Experiment gives MoS2 (P63/mmc) a volume of 17.73 Å³/atom (diffraction). Within r2SCAN+rVV10, 2H-MoS₂ in P6₃/mmc is found to have a volume of 18 Å³/atom.
Within r2SCAN, a random alloy of CaSrO (Ca content 89.2%) in Fm3̄m is found to have a volume of 14 Å³/atom.
Cs4CeO4 in C2/m was studied in r2SCAN+rVV10, where its volume equals 24 Å³/atom.
Within r2SCAN, ordered GaAs₀.₈₇₅P₀.₁₂₅ in F4̄3m is found to have a volume of 22 Å³/atom.
When O3 Ti2 (R-3c) is measured, the volume is 10.53 Å³/atom (diffraction). Within r2SCAN+U, O3 Ti2 in P1̄ is found to have a volume of 11 Å³/atom.
Within r2SCAN+rVV10, a random alloy of Sn₀.₄₈₅Ti₀.₅₁₅Se₂ in P3̄m1 is found to have a volume of 24 Å³/atom.
ZrTi2N4 in Cmcm was studied in r2SCAN, where its volume equals 10 Å³/atom.
A random alloy of Y₀.₅Sc₀.₅Ni₄As₂ in P4₂/mnm was studied in r2SCAN, where its volume equals 14 Å³/atom.
Ca2 Cd1 I6 in C2/m was studied in r2SCAN+rVV10, where its volume equals 39 Å³/atom.
Cl7 Mo3 S1 in P3m1 was studied in r2SCAN+U+rVV10, where its volume equals 24 Å³/atom.
Cl6 Pa1 Ti1 in C2/m was studied in r2SCAN+U+rVV10, where its volume equals 27 Å³/atom.
A random alloy of Mo0.65Ru0.35S2 in R3m was studied in r2SCAN+rVV10, where its volume equals 18 Å³/atom.
YMn2SiN in Cmcm was studied in r2SCAN, where its volume equals 14 Å³/atom.
Within r2SCAN+U, a random alloy of Y0.5La0.5CoO3 in Pnma is found to have a volume of 12 Å³/atom.
In experiments on La5B2N6 (C2/m), the volume is 15.60 Å³/atom (diffraction). La5B2N6 in C2/m was studied in r2SCAN, where its volume equals 16 Å³/atom.
Fe5 Ni1 O8 in R3̄m was studied in r2SCAN, where its volume equals 10 Å³/atom.
2H-VS2 in P63/mmc was studied in r2SCAN+rVV10, where its volume equals 19 Å³/atom.
Br6 Li1 Se2 in C2/m was studied in r2SCAN+rVV10, where its volume equals 29 Å³/atom.
Within r2SCAN, a random alloy of SrZr0.5Ru0.5O3 in Pnma is found to have a volume of 13 Å³/atom.
Experimentally, SbOF (Pnma) has a volume of 16.62 Å³/atom (diffraction). Within r2SCAN+rVV10, L-SbOF in Pnma is found to have a volume of 16 Å³/atom.
Within r2SCAN, tetragonal Sr₂FeReO₆ is found to have a volume of 12 Å³/atom.
Experimentally, BaYMn2O5 (P4/nmm) has a volume of 13.08 Å³/atom (diffraction). BaYMn2O5 in P4/mmm was studied in r2SCAN, where its volume equals 13 Å³/atom.
Within r2SCAN+rVV10, NbNiTe2 in Pmna is found to have a volume of 23 Å³/atom.
Within r2SCAN+rVV10, ordered W₀.₇₅Mo₀.₂₅Se₂ in P6̄m2 is found to have a volume of 21 Å³/atom.